RhRu₇ (space group Fmm2); BLYP; density of states within about 0.2 eV of the Fermi level 0.839 states/eV per atom
GeSiC (space group P3m1), at 6 GPa; DFT (LDA); volume 12.9 Å³/atom
Ga₂In₂PAs₃ (space group R3m), +1% biaxial strain in the (10-10) plane; PET-OMAD-S (machine-learned potential); energy relative to the unstrained cell 1.750 meV/atom; mean in-plane stress, positive in tension 1.119 GPa
rutile-type iridium(IV) oxide, +3% uniaxial strain along [001]; DFT (r2SCAN); lattice constant a 4.446 Å; lattice constant c 3.257 Å; density 11.57 g/cm³; mean distance to the nearest neighbour 1.957 Å; shortest distance from Ir to its first shell of neighbours 1.957 Å; longest distance from Ir to its first shell of neighbours 2.015 Å; vs measured: unstrained IrO2 (P42/mnm): a = 4.505, c = 3.159 Å (powder); unstrained IrO2 (tetragonal, P42/mnm): density 11.7 g/cm³ (298 K)
zinc-blende gallium(III) antimonide, +1.5% biaxial strain in the (110) plane; hybrid DFT (HSE06); volume 29.6 Å³/atom
PdCu2 (space group P-3m1); SevenNet-0 (machine-learned potential) (remark: without LO-TO splitting); highest zone-center phonon frequency 203 cm-1
TaNbF8 (space group Cmmm); optB86b-vdW; energy of mixing from NbF4 and TaF4 in the I4/mmm structure -26.06 meV/atom
BiAuO₂ (space group C2/m); PBEsol+U; mean electron effective mass 0.39 m_e
AuLiAg₆Pt₄ (space group I4/mmm); TM (remark: doubtful: it includes the strain energy of another functional's geometry); formation energy -0.04 eV/atom
Ga₃AlIn₃SbAs₆ (space group Cm); SevenNet-l3i5 (machine-learned potential); volume 27.0 Å³/atom
Mg2Cd2HgSeTe4 (space group Cm), -3% biaxial strain in the (010) plane, other dimensions held; PET-MAD-S 1.6+D3(BJ) (machine-learned potential); energy relative to the unstrained cell 17.65 meV/atom; mean in-plane stress, positive in tension -3.069 GPa
GaCaSrSbO₆ (space group I-4); DFT (LDA) (remark: doubtful: it includes the strain energy of another functional's geometry); formation energy -2.64 eV/atom
In₂Al₂As₃Bi (space group R3m); hybrid DFT (HSE06); density of states within about 0.2 eV of the Fermi level 0.037 states/eV per atom
Au₂P₂SeS₃ (space group Cm); rVV10; volume 23.3 Å³/atom
KCdP (space group P63/mmc); GAM; lowest optical phonon at the zone centre (negative if imaginary) 42.31 cm⁻¹
Al4NP2As (space group Pmm2), +1% uniaxial strain along [001]; GFN1-xTB (tight binding); energy relative to the unstrained cell 0.363 meV/atom; uniaxial stress, positive in tension 0.610 GPa
CuLaMg₂P₃ (space group P6₃/mmc); PET-MAD-S 1.6 (machine-learned potential); volume 22.1 Å³/atom
Al₂GaP₃ (space group P3m1), +3% uniaxial strain along [0001], other dimensions held; DFT (LDA); computed band gap 1.34 eV
InCd₂KTe₄ (space group I-42m); r²SCAN+D3(BJ)-ATM; formation energy -0.60 eV/atom
ZnMg₃O₄ (space group Cmmm), at 4 GPa; DFT (r2SCAN); lattice constant a 5.916 Å; lattice constant b 8.370 Å; lattice constant c 2.963 Å; density 4.579 g/cm³; mean distance to the nearest neighbour 2.080 Å; shortest distance from O to its first shell of neighbours 2.067 Å
CoSiN₂ (space group P6₃/mmc), on the lattice of CoCN2; hybrid DFT (HSE06); lowest optical phonon at the zone centre (negative if imaginary) -252.0 cm⁻¹
beryllium monosulfide (space group P-3m1), -2% biaxial strain in the (0001) plane; rVV10; lowest optical phonon at the zone centre (negative if imaginary) 161.7 cm⁻¹
Mg₂SeTe (space group I-42d), -1.5% biaxial strain in the (100) plane; GW (G₀W₀@r²SCAN); computed band gap 3.98 eV
Ga₃As₂Sb (space group P31m); hybrid DFT (HSE06); computed smallest direct gap 0.482 eV